Simulation summary

With r²SCAN, we obtain for the point defect Ga_Al (next to 6 Al and 8 Ru) in Ru3AuAl4 [Pmmm] (on 1 of 16 sublattice sites) a lattice constant a of 3.089 Å, a b of 4.199 Å, a length of lattice vector c of 8.477 Å, an average distance from the dopant site to its 14 nearest neighbors of 2.781 Å and a lattice volume change on a per-atom basis of 0.083 %. Calculations on Zn substituting for Mo in WC-type MoN [P-6m2] (12.5% Zn) with r²SCAN yield a lattice constant a of 2.869 Å, a length of lattice vector c of 2.822 Å, an average distance from the dopant site to its 6 nearest neighbors of 2.229 Å and a lattice volume change on a per-atom basis of -0.166 %. With r²SCAN, we obtain for PbBi3Fe3TiO12 [P1] (remark: not the ground state) a lattice constant a of 5.353 Å, a b of 6.061 Å and a length of lattice vector c of 9.568 Å. With r²SCAN, we obtain for In2GaP2As [P-3m1] a lattice constant a of 3.826 Å, a length of lattice vector c of 9.515 Å, a ρ_calc of 6.004 g/cm³, an average nearest-neighbor distance ⟨dNN⟩ of 2.686 Å and a minimum nearest-neighbour distance of 2.613 Å. Calculations on ScHfN [P3m1] with r²SCAN yield a lattice constant a of 3.221 Å and a length of lattice vector c of 5.263 Å. Calculations on I substituting for Se (site 2 of 4) in KAsSe2 [Cc] (1 in 16) with PBEsol yield a lattice constant a of 7.807 Å, a b of 10.54 Å, a length of lattice vector c of 12.57 Å and a lattice volume change on a per-atom basis of 0.818 %. Calculations on YMnB4 [Pbam] with PBEsol yield a lattice constant a of 5.877 Å, a b of 11.36 Å and a length of lattice vector c of 3.356 Å. Calculations on wurtzite HgSe with r²SCAN (remark: doubtful: two programs disagree under PBEsol) yield a lattice constant a of 4.378 Å and a length of lattice vector c of 7.163 Å. With HSE06, we obtain for ordered Mg0.5Hg0.5Te [Pmn2_1] a lattice constant a of 4.620 Å, a b of 9.187 Å, a length of lattice vector c of 6.509 Å, a ρ_calc of 5.772 g/cm³, an average nearest-neighbor distance ⟨dNN⟩ of 2.809 Å and a minimum nearest-neighbour distance of 2.798 Å. With PBEsol, we obtain for the point defect Cu_Pd (12-fold site) in Pd5ZnSe [P4/mmm] (on 1 of 20 sublattice sites) a lattice constant a of 3.935 Å, a length of lattice vector c of 6.858 Å, an average distance from the dopant site to its 12 nearest neighbors of 2.710 Å and a lattice volume change on a per-atom basis of -0.439 %. With r²SCAN, we obtain for the point defect Sn_In (site 1 of 4) in In4Ga2PAs5 [P1] (on 1 of 12 sublattice sites) a lattice constant a of 4.200 Å, a b of 8.383 Å, a length of lattice vector c of 9.438 Å, an average distance from the dopant site to its 4 nearest neighbors of 2.642 Å and a lattice volume change on a per-atom basis of 0.935 %. In experiments on Ta3AlC2 (P63/mmc), a = 3.1, c = 19.2 Å (293 K, diffraction). With r²SCAN, we obtain for Ta3AlC2 [P6_3/mmc] a lattice constant a of 3.086 Å and a length of lattice vector c of 19.21 Å. Calculations on Pd substituting for Ni in SrNiCu2Ga4 [R-3m] (1 in 4) with r²SCAN yield a lattice constant a of 4.133 Å, a length of lattice vector c of 28.18 Å, an average distance from the dopant site to its 8 nearest neighbors of 2.649 Å and a lattice volume change on a per-atom basis of 1.322 %. Calculations on the point defect Au_Nb in NbS [P-3m1] (on 1 of 18 sublattice sites) with PBEsol yield a lattice constant a of 3.271 Å, a length of lattice vector c of 6.615 Å, an average distance from the dopant site to its 6 nearest neighbors of 2.591 Å and a lattice volume change on a per-atom basis of 1.430 %. Calculations on Ba2PtCuZn6 [R-3m] with r²SCAN yield a lattice constant a of 6.625 Å, a length of lattice vector c of 17.21 Å, a ρ_calc of 7.048 g/cm³, an average nearest-neighbor distance ⟨dNN⟩ of 2.659 Å and a minimum nearest-neighbour distance of 2.459 Å. Calculations on V2Ir9Cu [P4/mmm] with r²SCAN yield a lattice constant a of 3.807 Å and a length of lattice vector c of 11.42 Å.